W2MoSe6, ultrathin sheet; LDA; electron affinity 3.84 eV
hexagonal MoP, ε_biax = -1% in the (0001) plane; revPBE; volume per atom 14.5 A^3/atom [measured: unstrained MoP (P-6m2): volume = 14.35 Å³/atom (diffraction)]
Si2GeO6 [C222], +1% biaxial strain in the (010) plane; LDA; average electron effective mass 0.55 m_0
rock-salt YN; WC; volume per atom 14.4 A^3/atom [measured: volume = 14.50 Å³/atom (diffraction)]
hexagonal Li3P; WC; Hill shear modulus 35.04 GPa; polycrystalline Young's modulus (Hill) 81.56 GPa; C11 102.4 GPa; C12 23.00 GPa; C13 3.26 GPa
ordered Cd0.5Zn0.5S [P3m1], ε_biax = +1.5% in the (11-20) plane; HSE06@PBE; calculated energy band gap 2.23 eV
Tl2OsCl3Br3 [Fmm2]; PBEsol; volume per atom 26.7 A^3/atom
Hg6S3Se2Te [P3m1]; Stillinger-Weber (force field); bulk modulus B 56 GPa